First-principles data

crystal  space group  system  functional  remark  result  observed
Zn2Mg3O5  I4/mmm, #139  pressurized to 5 GPa  DFT-PBE  -  a 2.999 Å; cell parameter along the c axis 21.22 Å; density 4.936 g/cm3; mean nearest-neighbour distance 2.104 Å; shortest Zn nearest-neighbour distance 2.121 Å; distance from zinc to the furthest atom in its first coordination sphere 2.154 Å  -
TeSMoO9  Amm2, #38  -  DFT-PBE  -  density 2.928 g/cm3; mean nearest-neighbour distance 1.707 Å; a 3.133 Å; b-axis lattice constant 8.120 Å; cell parameter along the c axis 17.82 Å; average distance from the S site to its 4 nearest neighbors 1.641 Å  -
Be2Hf2AlSb  P-6m2  -1.6% biaxial strain in the (0001) plane  DFT (LDA)  -  average DOS within approximately ±0.2 eV of the Fermi level 0.141 states/eV per atom; energy difference ΔE with respect to the unstrained lattice 6.724 meV/atom; average of the two in-plane principal stresses (tension taken as positive) -4.420 GPa  -
SnGe3Te4  Pm, #6  -  DFT-PBE  doubtful: it includes the strain energy of another functional's geometry  formation energy per atom -0.1 eV atom⁻¹  -
Mo3ZrS8  Pmm2, #25  -  PBE+D3(BJ)  -  distance from zirconium to the furthest atom in its first coordination sphere 2.555 Å  -
cubic TiC  -  -  DFT-PBE  -  mean atomic volume 10 Å3/atom  volume 10.13 Å³/atom (diffraction)
MoPt2-type Pt2W  -  -  DFT-PBEsol  -  average DOS within approximately ±0.2 eV of the Fermi level 0.548 states/eV per atom; average v_F 5.708 10⁵ m/s  -
Nb  Im-3m  at 2 GPa  DFT-r2SCAN  -  average DOS within approximately ±0.2 eV of the Fermi level 1.454 states/eV per atom; average v_F 5.826 10⁵ m/s  -
SbFeO2F2  C2/c, #15  pressurized to 8 GPa  DFT-PBEsol  -  magnetic moment per atom 0.0 μB/atom  -
HfTaNb2N4  R-3m  -  MACE-MPA-0 (machine-learned potential)  -  Voigt–Reuss–Hill shear modulus 79.24 GPa; Young's modulus E in the Hill approximation 219.7 GPa; C11 438.1 GPa; C12 237.5 GPa; C13 299.1 GPa; C33 346.7 GPa  -
NiCoSi2  Pmn21, #31  -  optB88-vdW  -  formation energy per atom -0.5 eV atom⁻¹  -
ZrHfS4  -  free-standing 2D crystal  DFT-PBE  -  ionization potential 6.3 eV  -
Ga3Ta  I4/mmm, #139  -  DFT-PBEsol  -  softest optical mode frequency at q = 0 (negative if unstable) 88.98 cm-1  -
rock salt ZrC  -  -  DFT-PBE  -  mean atomic volume 13 Å3/atom  volume 12.98 Å³/atom (298 K, diffraction)
Zr5HfN6  P-6m2, #187  -  DFT-PBE  -  average DOS within approximately ±0.4 eV of the Fermi level 0.264 states/eV per atom  -
LiI  P63mc, #186  -  MACE-MPA-0+D3(BJ) (machine-learned potential)  -  formation energy per atom -1.5 eV atom⁻¹  LiI (Fm-3m): formation enthalpy -64.8 kcal/mol (single crystal, 298 K)
LiNiAl2  Fm-3m  at 4 GPa  DFT-PBE  without LO-TO splitting  top zone-centre optical mode 494 cm-1  -
SiO2  C2/c, #15  uniaxial strain ∥ [001]: -3%  DFT-PBE  -  a 9.020 Å; b-axis lattice constant 4.968 Å; cell parameter along the c axis 8.689 Å; density 2.205 g/cm3; mean nearest-neighbour distance 1.619 Å; shortest O nearest-neighbour distance 1.612 Å  unstrained SiO2 (hexagonal quartz-like): density 2.65 g/cm³
MnTe  Cmc21  -  DFT-PBEsol  -  density 5.244 g/cm3; mean nearest-neighbour distance 2.651 Å; a 4.371 Å; b-axis lattice constant 7.365 Å; cell parameter along the c axis 7.182 Å; average distance from the Te site to its 4 nearest neighbors 2.659 Å  MnTe (hexagonal, P63/mmc): density 6 g/cm³ (298 K)
Al4Se3S  P3m1, #156  under biaxial strain of +1.6% in the (0001) plane, other dimensions fixed  PBE+D3(BJ)  -  mean nearest-neighbour distance 2.435 Å; shortest Se nearest-neighbour distance 2.457 Å; distance from selenium to the furthest atom in its first coordination sphere 2.457 Å  -
Hf2Mo3SiCN3  Imm2  -  DFT-PBEsol  -  density 9.695 g/cm3; mean nearest-neighbour distance 2.143 Å; a 3.084 Å; b-axis lattice constant 4.356 Å; cell parameter along the c axis 18.53 Å  -
In5PAs2Sb2  R3m, #160  -  DFT-PBE  -  formation energy per atom -0.2 eV atom⁻¹  -
Sn2CO6  C222, #21  -  DFT-PBE  without LO-TO splitting  top zone-centre optical mode 1059 cm-1  -
ZnCaO2  R-3m, #166  -  rigid-ion Morse (force field)  without LO-TO splitting  top zone-centre optical mode 653 cm-1  -
Li2PbGeTe4  I-4  -  SevenNet-0+D3(BJ) (machine-learned potential)  -  formation energy per atom -0.4 eV atom⁻¹  -
Rb5AgSe3  P-62m  -  PET-MAD-S 1.6 (machine-learned potential)  -  mean atomic volume 41 Å3/atom  -
Pb2Ge3C5  C2  on the lattice of Pb2Si3C5  DFT-PBEsol  -  average electron effective mass 0.34 m₀  -
NaTaN2  R-3m  +1.5% biaxial strain in the (0001) plane  DFT-PBEsol  -  softest optical mode frequency at q = 0 (negative if unstable) -69.02 cm-1; direction-averaged optical dielectric constant 9.033; polarization-averaged long-wavelength refractive index 3.006  -
Zn5MgO6  P3m1, #156  -3% (10-10) biaxial strain  PET-OMAD-S (machine-learned potential)  -  energy difference ΔE with respect to the unstrained lattice 11.49 meV/atom; average of the two in-plane principal stresses (tension taken as positive) -5.101 GPa  -
Ga4SbP3As2  Cm  +2% biaxial strain in the (001) plane  GFN1-xTB (tight binding)  -  energy difference ΔE with respect to the unstrained lattice 3.699 meV/atom; average of the two in-plane principal stresses (tension taken as positive) 1.185 GPa  -
Cu2GaAl2  P3m1  -  MACE-MPA-0 (machine-learned potential)  -  mean atomic volume 15 Å3/atom  -
Sn3SSeTe  P3m1, #156  -  DFT (LDA)  -  formation energy per atom -0.5 eV atom⁻¹  -